With DFT-r2SCAN, we obtain for Sr2GaSn (space group Amm2) a unit-cell parameter a of 4.501 Å, a lattice parameter b of 4.861 Å, a c lattice constant of 12.08 Å, a D_calc of 4.569 g/cc and a ⟨d_NN⟩ of 3.116 Å. Calculations on cubic tungstic oxide ((111) in-plane biaxial strain of +1.2%) with DFT-HSE06 yield a unit-cell parameter a of 3.796 Å, a D_calc of 7.044 g/cc, a ⟨d_NN⟩ of 1.898 Å, a minimum distance from W to its nearest neighbors of 1.898 Å, a d_max from W to its first coordination shell of 1.898 Å and an out-of-plane strain normal to (111) of -1.386 %. Experimentally, unstrained WO3 (Pm-3m) has a = 3.772 Å (powder). Experimentally, unstrained WO3 (monoclinic, P21/c) has a density of 7.2 g/cm³.